- magnesium zinc oxide MgZn$_7$O$_8$ [P3m1], -3% (0001) biaxial strain: DFT-PBEsol (remark: doubtful) energy difference ΔE with respect to the unstrained lattice 15.19 meV per atom
- Si$_3$C [P3m1], P = 6 GPa: DFT-PBEsol DOS within ~0.4 eV of E$_F$ 0.295 states/eV per atom
- strontium ruthenium niobium oxide Sr$_2$RuNbO$_6$ [P4/mmm], -2% uniaxial strain parallel to [001]: SevenNet-0 (machine-learned potential) cell volume per atom 13.1 Å^3/atom
- ZrS2, sheet, +4.8% uniaxial strain in its plane, at right angles to a shortest lattice vector, other dimensions held: DFT-PBEsol (remark: without LO-TO splitting) ω$_{max}$(Γ) 325 cm⁻¹
- tetragonal potassium hexachlorostannate: DFT-PBE cell volume per atom 29.9 Å^3/atom; vs experiment: volume = 27.61 Å³/atom (diffraction)
- TiW [Cmmm]: DFT-r2SCAN cell volume per atom 16.0 Å^3/atom
- VZr2CN2 [Immm]: PET-OMat-S (machine-learned potential) lowest q = 0 optical phonon frequency ν$_{opt}$ (minus sign if imaginary) 140.0 cm⁻¹
- SiGe [C2/m], -0.75% (100) biaxial strain: DFT-PBE m$_e$* 0.28 m_e
- zinc blende gallium phosphide: DFT-PBEsol calculated minimum vertical band gap 1.811 eV; vs experiment: smallest direct gap = 2.76 eV (300 K)
- SnPbCd2Zn4Te8 [Pm], +2.4% biaxial strain in the (010) plane, other dimensions held: revPBE calculated minimum vertical band gap 1.396 eV
- In$_4$TeSe$_2$S [R3m]: PBE+D3(BJ) lowest q = 0 optical phonon frequency ν$_{opt}$ (minus sign if imaginary) 19.53 cm⁻¹
- lutetium vanadium cobalt oxide LuV$_4$Co$_3$O$_{12}$ [C2/m]: PBE+U maximum site-projected spin moment 2.690 μ_B
- strontium zirconium ruthenium oxide Sr$_2$ZrRuO$_6$ [P4/mmm]: DFT-PBE (remark: doubtful) DOS within ~0.2 eV of E$_F$ 0.269 states/eV per atom, maximum site-projected spin moment 1.437 μ_B
- cadmium zinc tin oxide CdZnSn$_2$O$_6$ [R3], R3 ordered phase, 23% dissimilar pairs: MACE-MPA-0+D3(BJ) (machine-learned potential) E − E(R3 order, 46% unlike pairs) 71.31 meV per atom
- intermetallic Ti$_3$TaCo$_{12}$ [R$\bar{3}$m], +1.2% (0001) biaxial strain: DFT (LDA) a 5.017 Å, unit cell dimension c 24.11 Å, mass per unit volume 9.780 g/cm3, average nearest-neighbour interatomic distance 2.466 Å, smallest first-neighbour distance of titanium 2.455 Å, longest Ti bond length in the first coordination shell 2.509 Å
- zinc blende aluminum phosphide, +0.75% (001) biaxial strain: DFT-PBE (remark: without LO-TO splitting) ω$_{max}$(Γ) 425 cm⁻¹; vs experiment: unstrained AlP (sphalerite, F-43m): zone-centre TO phonon = 439 cm⁻¹ (298 K)